Calculated properties

| compound | symmetry | case | theory | result | observed |
|---|---|---|---|---|---|
| MnNiO2 | Cmmm, #65 | - | N12 | density of states N(E) averaged over approximately EF ± 0.4 eV 0.643 states/eV per atom; spin polarisation near the Fermi level 14.70 %; largest single-site spin moment (m_max) 3.871 Bohr magnetons | - |
| IrMgRuSn | Imm2, #44 | - | GGA-PBEsol | density of states N(E) averaged over approximately EF ± 0.4 eV 0.477 states/eV per atom | - |
| Nb2O12Sc5 | C2/m, #12 | - | r²SCAN | density of states N(E) averaged over approximately EF ± 0.4 eV 0.063 states/eV per atom | - |
| As2CoMnSr | F222, #22 | - | DFT-LDA | density of states N(E) averaged over approximately EF ± 0.4 eV 0.829 states/eV per atom; largest single-site spin moment (m_max) 0.665 Bohr magnetons | - |
| Au4Cr | C2/m, #12 | - | r²SCAN | density of states N(E) averaged over approximately EF ± 0.4 eV 0.366 states/eV per atom; largest single-site spin moment (m_max) 3.911 Bohr magnetons | Au4Cr (Au4X structure, I4/m): ordered moment 3.2 μB (for Cr, literature magnetic measurement) |
| C3HfTi2 | P-3m1, #164 | at 5 GPa | HSE | density of states N(E) averaged over approximately EF ± 0.4 eV 0.079 states/eV per atom | - |
| Ti4S2Se5Te | P3m1 | - | r²SCAN | density of states N(E) averaged over approximately EF ± 0.4 eV 0.355 states/eV per atom | - |
| Nb5W | C2/m, #12 | - | optPBE-vdW | density of states N(E) averaged over approximately EF ± 0.4 eV 1.248 states/eV per atom | - |